Simulation summary

Q: What does PET-MAD-S 1.6 (machine-learned potential) give for B3Al4As6Sb (space group #44)?
A: The minimum optical phonon frequency ω_min at the Γ point (imaginary modes negative) is 56.45 cm^-1.

Q: What does PET-MAD-S 1.6 (machine-learned potential) give for Hg3RbNa2BiAs (space group #156)?
A: The formation energy per atom is -0.24 eV per atom.

Task: estimate the PBEsol result for CaAuIn3 (space group #107).
Answer: formation energy per atom -0.42 eV per atom

Task: estimate the LDA result for Y4Co4InGa (space group #5) (FM spin arrangement).
Answer: net magnetic moment μ 0.00 μ_B/atom

Task: estimate the LDA result for Ba2Fe2OSe2Cl2 (space group I4/mmm).
Answer: net magnetic moment μ 0.89 μ_B/atom

Task: estimate the PBEsol result for Mn3ZnGe2 (space group P6/mmm).
Answer: DOS within ~0.2 eV of EF 1.009 states/eV per atom, spin polarisation of the electronic states near the Fermi level 7.42 %, maximum local spin moment 1.661 μB, magnetocrystalline anisotropy constant K (K > 0 for an easy axis) -1.817 MJ/m³, μ_orb of the most magnetic element 0.009 μB and arithmetic mean of the Voigt and Reuss shear moduli 71.11 GPa

Q: What does r²SCAN+D3(BJ)-ATM give for AgTeS2 (space group #31) (P = 2 GPa)?
A: The DOS within ~0.2 eV of EF is 0.211 states/eV per atom.

Task: estimate the HSE06 result for BaGd2Se3 (space group P-3m1) (on the lattice of BaLa2Se3).
Answer: net magnetic moment μ 2.46 μ_B/atom

Q: What does r2SCAN give for CaInSn (space group P63/mmc) (at 1.5 GPa)?
A: The volume strain εV is -3.274 %.

Task: estimate the LDA+SOC result for As2SSe2 (space group #12) (P = 0.5 GPa).
Answer: theoretical electronic band gap 0.48 eV
In experiments on As2SSe2 (amorphous) at ambient pressure, the optical gap is 1.62 eV (298 K, photon energy where absorption coefficient is about 8 cm-1, optical transmission).

Q: What does r²SCAN+rVV10 give for SnC6Si (space group #38) (under uniaxial strain of +1% in the [010] direction)?
A: The lattice constant a is 2.528 Å, the lattice parameter b is 7.384 Å, the lattice parameter c is 13.53 Å, the ρ_calc is 2.879 g/cc, the mean nearest-neighbor separation is 1.543 Å and the minimum first-shell distance around Sn is 2.215 Å.

Task: estimate the PBEsol+SOC result for Fe2Pd3Pt2Ni (space group #38) (under uniaxial strain of -4.5% in the [010] direction).
Answer: theoretical electronic band gap 0.00 eV

Q: What does BEEF-vdW give for H2Cd2O3 (space group P-3m1)?
A: The second-order elastic constant C33 is 35.58 GPa, the second-order elastic constant C44 is 7.39 GPa and the ν_VRH is 0.303.

Task: estimate the SevenNet-0 (machine-learned potential) result for MnCo2Pt5 (space group Cmmm).
Answer: arithmetic mean of the Voigt and Reuss shear moduli 49.27 GPa, Young's modulus E in the Hill approximation 137.2 GPa, ν_VRH 0.392, longitudinal acoustic velocity (polycrystalline average) 4.107 km s⁻¹, polycrystalline transverse sound velocity 1.729 km s⁻¹ and Debye characteristic temperature from elastic data 238.9 K

Q: What does PBEsol give for BaO2 (space group #141) (remark: doubtful)?
A: The atomic volume is 24.4 Å3/atom.
When BaO2 (I4/mmm) is measured, the volume is 16.52 Å³/atom (diffraction).

Task: estimate the MGGAC result for KAu2P (space group #122) (+1.5% biaxial strain in (001), no Poisson relaxation).
Answer: average electron effective mass 0.19 m0

Q: What does r2SCAN give for La2OSeF2 (space group #166) (P = 4 GPa)?
A: The atomic volume is 17.8 Å3/atom.

Q: What does r²SCAN+rVV10 give for MnBr3 (space group #148) (magnetic moments reversed on every other (0001) plane)?
A: The net magnetic moment μ is 0.00 μ_B/atom.

Task: estimate the r2SCAN result for In2AlPAs2 (space group P3m1) (at 1.5 GPa).
Answer: average electron effective mass 0.08 m0

Q: What does PBEsol give for YPd2Zn3 (space group P6/mmm)?
A: The K0 is 121 GPa.

Q: What does PET-OMat-S (machine-learned potential) give for HfRhP (space group #62)?
A: The formation energy per atom is -1.24 eV per atom.

Task: estimate the PBEsol result for Ca2IrZnC (space group #123) (P = 20 GPa).
Answer: atomic volume 16.1 Å3/atom

Task: estimate the vdW-DF2 result for RuRh2Ga3 (space group #123).
Answer: theoretical electronic band gap 0.00 eV

Task: estimate the PBEsol result for CaNi4Sb2 (space group #166).
Answer: formation energy per atom -0.38 eV per atom

Task: estimate the Stillinger-Weber (force field) result for Cd3Hg2S4Se (space group I-4m2) (remark: without LO-TO splitting).
Answer: highest Γ-point phonon frequency 378 cm^-1

Task: estimate the ωB97X result for Zn2P2O7 (space group P21/c).
Answer: theoretical electronic band gap 11.23 eV

Q: What does r2SCAN give for La4PSe3 (space group #139) (biaxially strained by +2.25% in the (001) plane)?
A: The relative change in the (001) interplanar spacing is -0.550 %.

Q: What does PBE+U give for Ba3Ta2CrO9 (space group #12)?
A: The net magnetic moment μ is 0.27 μ_B/atom.

Q: What does r2SCAN give for beta-NaC2N3 (using the AgC2N3 cell parameters)?
A: The theoretical electronic band gap is 4.61 eV.

Task: estimate the PET-MAD-S 1.6 (machine-learned potential) result for Rb2NaAuH6 (space group #139).
Answer: atomic volume 17.3 Å3/atom

Q: What does r2SCAN give for La4PdPtN4 (space group #65)?
A: The lattice constant a is 5.276 Å, the lattice parameter b is 12.82 Å, the lattice parameter c is 5.277 Å, the ρ_calc is 8.496 g/cc and the mean nearest-neighbor separation is 2.217 Å.

Task: estimate the OFR2 result for Fe2Pd3Au (space group #123) (FM spin arrangement).
Answer: net magnetic moment μ 1.16 μ_B/atom